Simulation summary

When eskolaite (Cr2O3) is calculated with PBE+U (remark: the highest of several in any direction), the ωLO(Γ) is 688 1/cm.
When MnO4W (P2/c, no. 13) is calculated with revPBE+D3 (remark: D3 may have made this false), the ε∞ is 8.02. In the lab, it shows an electronic permittivity of 6.25 (monoclinic wolframite-type, single crystal, along c, 10 K, polarized infrared reflectivity).
We ran RPBE on ThCr2Si2-type As2BaPd2 and found that its E_f is -0.7 eV/atom.
When Ag2GeIn2Se6 (Cc, no. 9) (geometry from r2SCAN plus rVV10 nonlocal correlation) is calculated with HISS, the theoretical band gap is 1.7 eV. Experiment gives Ag2GeIn2Se6 (Cc) an optical gap of 1.55 eV (single crystal, 300 K).
We ran PBE+D3 on body-centered cubic Na and found that its atomic volume is 34 Å3/atom. In the lab, Na (Im-3m) shows a volume of 39.49 Å³/atom (293 K, diffraction).
When Na2O2 (P-62m) is calculated with LAK, the E_f is -1.3 eV/atom. As measured, it has a formation enthalpy of -510.9 kJ/mol (298 K).
We ran r2SCAN+rVV10 on La4Cu6MnS10 (P-1) (remark: in its own antiferromagnetic order) and found that its magnetization M is 0.0 μ_B/atom.
We ran r2SCAN0 on Ba3V4O13 (C2/c) and found that its ε(0) is 9. Measurements on it find a static permittivity of 9.6 (polycrystal, microwave dielectric measurement).
We ran r2SCAN+D3 on rhombohedral B4C (R-3m) and found that its C33 is 551 GPa, its C44 is 156 GPa and its C66 is 206 GPa.
When orthorhombic Ca2Ge (geometry: r2SCAN) is calculated with G0W0@HSE06, the theoretical min. direct gap is 1.00 eV.
We ran rVV10 on CsGeI3 (R3m) and found that its atomic volume is 43 Å3/atom. When it is measured, the volume is 42.79 Å³/atom (293 K, diffraction).
We ran r2SCAN0 on BIBO (B3BiO6) and found that its theoretical band gap is 6.5 eV. In the lab, it shows a band gap of 4.55 eV (single crystal).
When La2O7Ti2 (P21, no. 4) is calculated with revPBE, the ε(0) is 60. In the lab, it shows a static permittivity of 50 (ceramic).
When L12 FeNi3 (Pm-3m, no. 221) is calculated with BLYP, the atomic volume is 12 Å3/atom. Measurements on it find a volume of 11.14 Å³/atom (diffraction).
We ran PBE0 on MoSi2-type CuHf2 (I4/mmm, no. 139) and found that its E_f is -0.1 eV/atom.
When spinel CdFe2O4 (Fd-3m) is calculated with revPBE, the Fe spin magnetic moment ms is 3.69 μB.
When cubic B6Si is calculated with r2SCAN+rVV10 (remark: from a calculation that gave no moduli), the C11 is 421 GPa, the C12 is 23.5 GPa, the C13 is 23.5 GPa, the C33 is 421 GPa, the C44 is -13.7 GPa and the C66 is -13.7 GPa.
We ran revPBE on Zn2MoO4(TeO3) (P21) and found that its atomic volume is 16 Å3/atom. When Zn2MoO4(TeO3) (P21) is measured, the volume is 14.14 Å³/atom (293 K, diffraction).
When Mo2N (I41/amd, no. 141) is calculated with vdW-DF2, the bulk modulus is 254 GPa. In experiments on Mo2N (phase not stated), the bulk modulus is 301 GPa.
We ran r2SCAN on ZnAl2O4 spinel (Fd-3m) (remark: the highest of several) and found that its ωLO(Γ) is 832 1/cm.
When Ca3Ga3O14Si2Ta (P321, no. 150) is calculated with PBEsol (remark: of the electrons alone, at long wavelengths), the refraction index is 1.89 and the double refraction is 0.0827.
When body-centered cubic K is calculated with r2SCAN, the atomic volume is 76 Å3/atom. Experimentally, it has a volume of 71.77 Å³/atom (66 K, diffraction).
When 1T-TiTe2 (P-3m1) is calculated with r2SCAN, the atomic volume is 29 Å3/atom. Experimentally, TiTe2 (P-3m1) has a volume of 26.76 Å³/atom (diffraction).
We ran HSE06, corrected for spin-orbit coupling on Ba2EuO6Sb (Fm-3m, no. 225) and found that its theoretical band gap is 3.7 eV.
When lime (CaO) is calculated with HSEsol, the atomic volume is 13 Å3/atom. As measured, it has a volume of 13.91 Å³/atom (diffraction).
When I6TeTl2 (P21/c, no. 14) is calculated with OFR2, the unit-cell parameter a is 7.664 Å, the b lattice parameter is 8.359 Å, the c lattice constant is 13.439 Å and the β is 124.05 deg. In experiments on I6TeTl2 (P21/c), a = 7.765, b = 8.174, c = 13.756 Å (X-ray powder diffraction, on the paper's own axes).
When B20 FeGe (P213) is calculated with PBE, the longitudinal sound velocity is 5.67 km s⁻¹, the transverse acoustic velocity is 3.13 km s⁻¹ and the TD is 444 K. Experimentally, it has a Debye temperature of 390 K (cubic B20, single crystal, calorimetric, low-temperature specific heat).
We ran HSE06+D3 on CKN (Pmmn, no. 59) and found that its bulk modulus is 19 GPa. Experiment gives CKN (NaCl type, Fm-3m) a bulk modulus of 14.3 GPa.
When berthierite (FeS4Sb2) (Pnma, no. 62) is calculated with r2SCANh, the atomic volume is 23 Å3/atom. In experiments on it, the volume is 21.65 Å³/atom (diffraction).
We ran BLYP on perovskite O3ScSm (remark: of the electrons alone, at long wavelengths) and found that its refraction index is 2.18 and its double refraction is 0.0617. In experiments on O3ScSm (Pnma), the refractive index is 2.07 (film, ellipsometry at 400 nm).
We ran LAK on delta-NNb and found that its unit-cell parameter a is 4.450 Å. Experiment gives NNb (Fm-3m) a = 4.4 Å (fcc).
When Fe2GaMn (Fm-3m, no. 225) is calculated with LDA, the atomic volume is 11 Å3/atom.